{"formula": "ScCuSnS3", "sg": "P21/m", "xc": "DFT (r2SCAN)", "volume per atom [Å³/atom]": 20.1}
{"formula": "chalcopyrite AgGaS2", "sg": "I-42d", "case": "+1.5% uniaxial strain along [001]", "expt.": "unstrained AgGaS2 (I-42d): electronic permittivity 5.7 (optical reflectivity); unstrained AgGaS2 (chalcopyrite, I-42d): refractive index 2.4", "xc": "DFT (r2SCAN)", "lowest q = 0 optical phonon frequency ν_opt (minus sign if imaginary) [cm⁻¹]": 35.41, "⟨ε∞⟩": 6.262, "direction-averaged n(0)": 2.502}
{"formula": "TaMo5", "sg": "Cmmm", "case": "-1% biaxial strain in the (001) plane", "xc": "hybrid DFT (HSE06)", "D(E) averaged from about 0.2 eV below to about 0.2 eV above EF [states/eV per atom]": 0.413, "E_strain [meV/atom]": 4.344, "average in-plane stress (tensile positive) [GPa]": -4.127}
{"formula": "Pt2AuAl", "sg": "P4/mmm", "case": "on the lattice of Pt2CuAl", "xc": "DFT (PBEsol)", "remark": "without LO-TO splitting", "highest-frequency Γ mode without LO–TO splitting [cm⁻¹]": 268}